First-principles data

Task: estimate the SCAN+rVV10 result for Li2InGaSe4 [I-4].
Answer: mean atomic volume 24 Å³/atom

Task: estimate the GGA-PBEsol result for Sr2CuAg [P4/mmm].
Answer: mean atomic volume 27 Å³/atom

Q: What does rigid-ion Morse (force field) give for titanite-type CaGe2O5 [C2/c]?
A: The mean atomic volume is 12 Å³/atom.
As measured, CaGe2O5 (P1) has a volume of 11.28 Å³/atom (diffraction).

Q: What does r²SCAN give for silica [C2221] (4 GPa)?
A: The mean atomic volume is 13 Å³/atom.
Experiment gives SiO2 (C2221) at ambient pressure a volume of 15.08 Å³/atom (diffraction).

Task: estimate the r²SCAN+D3(BJ)-ATM result for Zr3B4 [Immm].
Answer: mean atomic volume 12 Å³/atom

Q: What does r²SCAN+SOC give for Ga5PAs3Sb [R3m]?
A: The mean atomic volume is 23 Å³/atom.

Task: estimate the PET-MAD-S 1.6 (machine-learned potential) result for Ti3Ru [Immm] (-1% biaxial strain parallel to (001)).
Answer: mean atomic volume 16 Å³/atom

Task: estimate the r²SCAN+rVV10 result for selenium monosulfide [P1] (+1.5% biaxial strain parallel to (010)) (remark: doubtful: it relaxed to a cell whose proportions differ from the given one's by over 8%).
Answer: mean atomic volume 26 Å³/atom

Task: estimate the SCAN+rVV10 result for Fr2CuAgTiS4 [C222] (uniaxially strained by +2% along [010]).
Answer: mean atomic volume 27 Å³/atom

Q: What does r²SCAN give for TaNbSi2C4 [P3m1]?
A: The mean atomic volume is 12 Å³/atom.

Q: What does HSE give for cubic perovskite BaMoO3 [Pm-3m] (+3.6% biaxial strain in the (001) plane)?
A: The mean atomic volume is 13 Å³/atom.

Q: What does LDA give for Sr2TiPtO6 [I4/m]?
A: The mean atomic volume is 12 Å³/atom.